Simulation summary

LDA (VWN) run on tetragonal Al4CuRu (P4/mmm) finished: density of states within about 0.4 eV of the Fermi level = 0.480 states/eV per atom
DFT (PBEsol) run on orthorhombic Ga2InN3 (Imm2) (remark: doubtful: it includes the strain energy of another functional's geometry) finished: formation energy = -0.33 eV per atom
DFT (PBEsol) run on monoclinic Pt2RuNi3 (C2/m) finished: lattice constant a = 4.596 Å, lattice constant b = 7.959 Å, lattice constant c = 4.422 Å, β of the conventional cell = 110.3 °
HSE06 hybrid DFT run on rhombohedral ZnBe3S2Se2(11-20) slab (R3m), film 5.4 angstroms in thickness finished: theoretical band gap = 2.85 eV
r2SCAN meta-GGA run on tetragonal Ni2CoRuSi8 (P4/mmm) finished: density of states within about 0.4 eV of the Fermi level = 0.279 states/eV per atom
DFT (PBE) run on orthorhombic GaAlIn2P3As (Pmm2) finished: mean distance from Ga to its 4 nearest neighbours = 2.427 Å
DFT (PBEsol) run on CsK2Na (P4/mmm) finished: formation energy = 0.02 eV per atom
HSE06 hybrid DFT run on Al3As2Sb (Imm2), (100) surface, 4.1 Å film finished: theoretical band gap = 2.49 eV
DFT (PBEsol) run on rhombohedral AlGaO3 (R3m), ultrathin sheet, 2L finished: theoretical band gap = 0.00 eV [lab value: AlGaO3 (alloy, R-3c): band gap 6.45 eV (film, XPS energy-loss onset)]
HSE06+D3(BJ) run on rhombohedral InScCdO4(11-20) slab (R3m), film 8.7 angstroms in thickness finished: ionization potential = 6.37 eV
DFT (PBEsol) run on rhombohedral Sn2SSe (R-3m), neutral V_S, relative to the pure elements, supercell of 32 atoms (remark: doubtful) finished: formation energy = 2.19 eV
vdW-DF2 run on 3R-InCuO2, Mg_Cu, on 1 of 7 sublattice sites (remark: doubtful: it includes the strain energy of another functional's geometry) finished: substitution energy = -2.36 eV
DFT (PBEsol) run on tetragonal ZrHfBa2O6 (P4/mmm), Ca_Ba, on 1 of 6 sublattice sites finished: substitution energy = 0.75 eV
MACE-MPA-0 (machine-learned potential) run on cubic NbTiSrBaO6 (F-43m) finished: bulk modulus = 162 GPa
DFT (PBEsol) run on TiMoN (I41md), (110) surface, 4.4 Å film finished: surface energy = 3.00 J/m²
PBE0@PBE run on orthorhombic Ge2SSe (Pmc21), ultrathin sheet, layer number N = 1 finished: ionization potential = 5.25 eV [lab value: Ge2SSe (alloy, Pnma): ionisation energy 5.6 eV (XPS)]
DFT (PBEsol) run on GaP, (110)-oriented film, thickness ≈ 8 Å, Sb substituted for the outermost P (remark: doubtful: the gap is so narrow that the bands may be crossed or inverted) finished: theoretical band gap = 0.06 eV
DFT (PBEsol) run on SnSi2Ge3 (I-4m2), Bi substituting for Sn, 1 in 5 (remark: doubtful: it includes the strain energy of another functional's geometry) finished: substitution energy = 1.01 eV
DFT (PBE) run on monoclinic ZrHfO4(010) slab (P21/m), film 5.4 angstroms in thickness (remark: doubtful: it includes the strain energy of another functional's geometry) finished: surface energy = 1.40 J/m²
r²SCAN+D3(BJ)-ATM run on lacunar spinel GaMo4S8(001) slab (F-43m), film 9.7 angstroms in thickness finished: net magnetic moment = 0.07 μB per atom
r2SCAN meta-GGA run on beta-HgS(110) slab (F-43m), film 16.6 angstroms in thickness finished: ionization potential = 5.74 eV [lab value: HgS (phase not stated): ionisation energy 5.9 eV (photoelectric threshold)]
MACE-MPA-0+D3(BJ) (machine-learned potential) run on tetragonal LiO4I (I41/a) (remark: doubtful: it relaxed to a cell whose proportions differ from the given one's by over 8%) finished: lowest optical phonon at the zone centre (negative if imaginary) = 85.97 cm⁻¹
HSE06@PBE run on chalcopyrite AgGaS2 (I-42d), (110) surface, 6.0 Å film finished: theoretical band gap = 2.84 eV [lab value: bulk AgGaS2 (I-42d): band gap 2.64 eV (300 K, direct, absorption)]
HSE06 hybrid DFT run on orthorhombic Au2SO4 (Fddd), ultrathin sheet, layer number N = 1 finished: theoretical band gap = 3.10 eV
PBE+D3(BJ) run on monoclinic AlBN2 (Cm), neutral V_B (site 2 of 3), supercell of 36 atoms (remark: doubtful: the moment doesn't fit the electron count, so bands are partly filled on this k-mesh) finished: theoretical widest gap near the Fermi level = 2.676 eV, theoretical gap between filled and empty levels = 0.000 eV
DFT (PBEsol) run on O3-RhNaO2(11-20) slab, film 9.4 angstroms in thickness finished: work function = 3.65 eV
DFT (PBE) run on 1T-RhTe2 (remark: doubtful: it includes the strain energy of another functional's geometry) finished: formation energy = -0.37 eV per atom
HSE06 hybrid DFT run on monoclinic ZrHfS4(010) slab (P21/m), film 3.8 angstroms in thickness finished: ionization potential = 7.02 eV
r2SCAN meta-GGA run on monoclinic AlGa2In2Sb5 (C2) finished: lattice constant a = 6.300 Å, lattice constant b = 31.68 Å, lattice constant c = 4.453 Å
DFT (PBEsol) run on PtNiAl2 (Pmn21), (100) surface, 6.2 Å film finished: work function = 4.79 eV
DFT (PBEsol) run on SnZnSeTe (R3m), (11-20) surface, 10.2 Å film finished: theoretical smallest direct gap = 1.064 eV
PBE+D3(BJ) run on corundum-type In2O3(0001) slab (R-3c), film 4.9 angstroms in thickness finished: electron affinity = 4.55 eV [lab value: In2O3 (Ia-3): electron affinity 4.5 eV]